PBEsol predicts that rock-salt ZrN (#225) has an average volume per atom of 11.8 Å^3/atom. Experimentally, it has a volume of 11.99 Å³/atom (diffraction).
r2SCAN predicts that BiMgF6 (#148) has a theoretical bandgap energy of 0.06 eV.
Boltzmann equation in the hybrid HSE06 predicts that SrO2 (#71) has a fractional contribution of the wave-like channel to κ_ph at T = 300 K (BTE, HSE06 force constants) of 3.87 %, a maximum-to-minimum directional phonon thermal conductivity ratio at 300 K from HSE06 of 1.59, a lowest principal lattice thermal conductivity κ_lat at T = 300 K with the HSE06 hybrid functional of 4.17 W m-1 K-1, a HSE06 average phonon linewidth-to-frequency ratio at 300 K of 6.9 % and an average lattice thermal conductivity at 300 K from the Boltzmann transport equation (HSE06) of 5.26 W m-1 K-1.
r2SCAN predicts that the (110) surface of SrTi2O5 (#62) has a γ_surf of 0.95 J/m^2.
HSEsol predicts that defect chalcopyrite CdAl2Te4 has a theoretical min. direct gap of 2.54 eV, a theoretical band gap with SOC of 2.24 eV, a theoretical density of 5.05 g/cm³ and a formation energy with respect to competing phases of -24 meV/atom. In the lab, it shows a density of 5.1 g/cm³ (defect chalcopyrite, structure assignment uncertain).
a fit to the RPA's screening (on r²SCAN's bands) gives Mg2TiO4 (#12) a range-separation parameter of 1.35 Å⁻¹.
r²SCAN+rVV10 gives the (021) surface of Ca2Ni2Cu (#64) (NSP calculation) a γ_surf of 1.13 J/m^2.
r²SCAN+rVV10 predicts that beta-LiGaO2 has a compression modulus of 98 GPa.
r²SCAN+rVV10 predicts that AuSn3Se2 (#164) has a net spin moment of 0.00 μB/atom.
Boltzmann equation in the hybrid HSE06, with Zr's mass set to 47.9 gives Sc2ZrO5 (#36) (temperature: 300, mass of: Zr, mass: 47.9) a relative coherence contribution to the lattice thermal conductivity at 300 K (BTE, HSE06, mass of one element modified) of 4.04 %, a relative contribution of four-phonon processes to the scattering of heat-carrying modes at 300 K, from the HSE06 Boltzmann transport equation with the atomic mass of one element modified of 6.6 %, a phonon mean free path at 50% cumulative lattice thermal conductivity at 300 K (BTE, HSE06, one element's mass changed) of 72.8 nm, a lattice thermal conductivity along the a axis at 300 K from the Boltzmann transport equation using HSE06, with the mass of one element altered of 13.87 W m-1 K-1, a κ_L along b at 300 K (BTE, HSE06, one element's mass modified) of 12.40 W m-1 K-1 and a lattice thermal conductivity along the c axis at 300 K (BTE, HSE06) with the atomic mass of one element altered of 15.79 W m-1 K-1.
r2SCAN predicts that the (001) surface of CaMnGe (#129) has an ionization potential of 2.24 eV.
r²SCAN+rVV10 predicts that NbSeS (#164) has a transparency bandwidth above the lowest plasmon energy of 0.54 eV, a width of the photon-energy range with indefinite permittivity of 0.00 eV, a CIELAB chroma of 7, a L* of 64, an a* (CIE 1976 L*a*b*) of 1 and a CIE b* of -7.